DFT results

Task: estimate the GGA-PBE result for MnZn4S5 in P3m1.
Answer: highest spin magnetic moment among all atomic sites 4.120 Bohr magnetons

Task: estimate the r2SCAN+rVV10 result for In2NiF4 in I4/mmm (remark: not the ground state).
Answer: highest spin magnetic moment among all atomic sites 1.718 Bohr magnetons

Q: What does r²SCAN give for LiMnO2 in Pmmn (+0.5% biaxial strain in the (010) plane)?
A: The highest spin magnetic moment among all atomic sites is 3.607 Bohr magnetons, the E(ε) − E(0) is 0.384 meV per atom and the mean biaxial stress (tension positive) is 1.540 GPa.
In experiments on LiMnO2 (Pmmn), the ordered moment is 3.69 μB (for Mn, at 11 K, by neutron diffraction, on a powder).

Task: estimate the GGA-PBE result for MnCoOS in Cm, No. 8 (uniaxial strain ∥ [010]: -1%).
Answer: highest spin magnetic moment among all atomic sites 4.056 Bohr magnetons, E(ε) − E(0) 0.394 meV per atom and longitudinal stress in uniaxial tension (+) or compression (−) -0.933 GPa

Task: estimate the PBE+U result for Ba<sub>2</sub>CoIn<sub>2</sub>O<sub>6</sub> in Cm, No. 8.
Answer: highest spin magnetic moment among all atomic sites 2.550 Bohr magnetons

Q: What does GGA-PBEsol give for Ag<sub>2</sub>Co<sub>3</sub>F<sub>8</sub> in R-3m, No. 166?
A: The highest spin magnetic moment among all atomic sites is 2.605 Bohr magnetons.

Q: What does PBE+U give for Co<sub>2</sub>BiNO<sub>6</sub> in Cmcm, No. 63?
A: The highest spin magnetic moment among all atomic sites is 2.680 Bohr magnetons.

Q: What does PBEsol+U give for InFe<sub>3</sub>O<sub>6</sub> in R3, No. 146?
A: The highest spin magnetic moment among all atomic sites is 4.219 Bohr magnetons.

Q: What does r²SCAN give for KFeVF<sub>6</sub> in Imma, No. 74?
A: The highest spin magnetic moment among all atomic sites is 3.760 Bohr magnetons.

Task: estimate the PBE+U result for SrVMn<sub>2</sub>O<sub>7</sub> in Pmmn, No. 59.
Answer: highest spin magnetic moment among all atomic sites 2.880 Bohr magnetons

Task: estimate the r²SCAN result for BaBe<sub>2</sub>V<sub>2</sub>O<sub>8</sub> in P-3m1, No. 164.
Answer: highest spin magnetic moment among all atomic sites 0.000 Bohr magnetons

Q: What does r²SCAN give for LiFeAlF<sub>6</sub> in P321, No. 150?
A: The highest spin magnetic moment among all atomic sites is 3.720 Bohr magnetons.

Task: estimate the GGA-PBEsol result for Y<sub>6</sub>CoBr<sub>10</sub> in P-1, No. 2 (uniaxial strain ∥ [100]: -2%) (remark: doubtful: the cells may differ in a second way, such as a distortion that only some of them made, so their differences needn't come from the stated change).
Answer: highest spin magnetic moment among all atomic sites 0.066 Bohr magnetons, E(ε) − E(0) 2.324 meV per atom and longitudinal stress in uniaxial tension (+) or compression (−) -0.890 GPa

Q: What does HSE give for TaCrN2 in P4/mmm (+4.5% biaxial strain in the (001) plane)?
A: The highest spin magnetic moment among all atomic sites is 3.256 Bohr magnetons.

Task: estimate the GGA-PBE result for an isolated sheet of chromium thiophosphate.
Answer: highest spin magnetic moment among all atomic sites 3.127 Bohr magnetons

Q: What does r²SCAN give for FeI<sub>3</sub>O<sub>9</sub> in P6<sub>3</sub>, No. 173 (remark: not the ground state)?
A: The highest spin magnetic moment among all atomic sites is 4.126 Bohr magnetons.
Experimentally, it has an ordered moment of 4.08 μB (for Fe, 1.6 K, neutron powder diffraction).

Q: What does r2SCAN+rVV10 give for L10 NiAu (ferromagnetically ordered)?
A: The highest spin magnetic moment among all atomic sites is 0.527 Bohr magnetons.

Q: What does PBE+U give for EuCoZn<sub>12</sub> in Fm-3c, No. 226?
A: The highest spin magnetic moment among all atomic sites is 6.740 Bohr magnetons.

Task: estimate the HSEsol result for a sheet of CuCl2 (+1% biaxial strain in its plane).
Answer: highest spin magnetic moment among all atomic sites 0.603 Bohr magnetons

Q: What does GGA-PBEsol give for an isolated sheet of cobalt chloride?
A: The highest spin magnetic moment among all atomic sites is 2.472 Bohr magnetons.

Q: What does optB88-vdW give for barium manganite in R3m, No. 160 (+4.5% (0001) biaxial strain)?
A: The highest spin magnetic moment among all atomic sites is 2.523 Bohr magnetons.
In experiments on unstrained BaMnO3 (P63/mmc), the ordered moment is 1.31 μB (for Mn, 1.7 K, neutron powder diffraction).

Task: estimate the BLYP result for CdMnSe<sub>2</sub> in R3m, No. 160 (remark: not the ground state).
Answer: highest spin magnetic moment among all atomic sites 4.228 Bohr magnetons

Task: estimate the GGA-PBE result for Sc<sub>4</sub>TiMn<sub>24</sub> in I-43m, No. 217.
Answer: highest spin magnetic moment among all atomic sites 0.880 Bohr magnetons

Task: estimate the r2SCAN+rVV10 result for VFeP<sub>2</sub>S<sub>6</sub> in C2, No. 5 (+2% (001) biaxial strain).
Answer: highest spin magnetic moment among all atomic sites 3.324 Bohr magnetons

Task: estimate the PBEsol0 result for SrFe<sub>2</sub>P<sub>4</sub>O<sub>14</sub> in P-1, No. 2 (ferromagnetically ordered).
Answer: highest spin magnetic moment among all atomic sites 4.095 Bohr magnetons

Q: What does r²SCAN give for Na4Tl2Cr2O7 in P2/c?
A: The highest spin magnetic moment among all atomic sites is 1.860 Bohr magnetons.

Q: What does r2SCAN+rVV10 give for NdGa<sub>3</sub> in Pm-3m, No. 221 (-0.8% (001) biaxial strain) (remark: doubtful: differences from other cells or methods may come from unequal k-meshes, smearings or other settings)?
A: The highest spin magnetic moment among all atomic sites is 3.060 Bohr magnetons.

Q: What does r²SCAN give for K<sub>5</sub>Co<sub>2</sub>FeO<sub>6</sub> in I-42d, No. 122?
A: The highest spin magnetic moment among all atomic sites is 3.830 Bohr magnetons.

Task: estimate the GGA-PBEsol result for Cs<sub>2</sub>OsBr<sub>6</sub> in Fm-3m, No. 225.
Answer: highest spin magnetic moment among all atomic sites 1.164 Bohr magnetons

Task: estimate the r²SCAN result for KMnAs in P4/nmm, No. 129.
Answer: highest spin magnetic moment among all atomic sites 3.946 Bohr magnetons
In the lab, KMnAs (P4/nmm) shows an ordered moment of 4.03 μB (for Mn, at 14 K, by neutron diffraction).

Q: What does AM05 give for CoCu<sub>3</sub> in Cmmm, No. 65 (+3% (001) biaxial strain)?
A: The highest spin magnetic moment among all atomic sites is 1.534 Bohr magnetons.

Task: estimate the PBE+U result for Zn<sub>3</sub>TlCrO<sub>6</sub> in R3m, No. 160.
Answer: highest spin magnetic moment among all atomic sites 3.040 Bohr magnetons